Calculated properties

Compound & Symmetry & observed & Theory & Result \\
\hline
Li2SeO4·H2O & P21 & - & PBE & net magnetic moment 0.00 μB per atom \\
SrAcMnFeO6 & P4/nmm & - & r2SCAN+U & volume 11.9 Å³ per atom \\
AgSbI2F6 & P2/m & - & r2SCAN & density 4.33 g/cm³; energy above competing phases 8 meV/atom; cohesive energy 3.09 eV/atom; states at Fermi level 0.08 per eV per atom \\
Al2CdSe4 & Pmm2 & - & r2SCAN & formation energy -0.91 eV per atom \\
KMgPO4 & I-4 & - & DD-r2SCANH & computed band gap 9.44 eV \\
SnK2F6 & P21/c & - & r2SCAN & electronic permittivity by r2SCAN 1.78 \\
Cs2HgNiCl6 & Fm-3m & - & r2SCAN+rVV10 & lead of parallel spins over the best other order -62 meV per magnetic atom \\
Be9Ni8Y2 & R-3m & - & r2SCAN & density 5.87 g/cm³; cohesive energy 4.50 eV/atom; states at Fermi level 0.627 per eV per atom \\
GaLaO3 & Imma & GaLaO3 (perovskite, Pnma): density 7.208 g/cm³ (from unit-cell volume) & r2SCAN & density 7.23 g/cm³; energy above competing phases -15 meV/atom; cohesive energy 6.02 eV/atom \\
Rb2LiFeF6 & P4/mmm & - & HSE06 & computed least direct gap 3.58 eV; density 3.81 g/cm³ \\
GaO2H & R3m & GaO2H (Pnma): band gap 5.27 eV (film) & HSE06 & computed least direct gap 5.80 eV \\
CoIBr & Pna21 & - & r2SCAN & net magnetic moment 0.00 μB per atom \\
B1 CsF & - & - & DD-r2SCANH with spin-orbit coupling & excess of the least direct gap over the band gap by DD-r2SCANH 0.05 eV \\
LaKF4 & I41/amd & - & PBE & density 4.00 g/cm³; energy above competing phases -15 meV/atom; cohesive energy 5.34 eV/atom \\
NbEuCa2O6 & R3 & - & r2SCAN & formation energy -3.19 eV per atom \\
CoO2H & R3m & CoO2H (R-3m): density 4.72 g/cm³ & r2SCAN & density 4.97 g/cm³; energy above competing phases -26 meV/atom; cohesive energy 4.43 eV/atom \\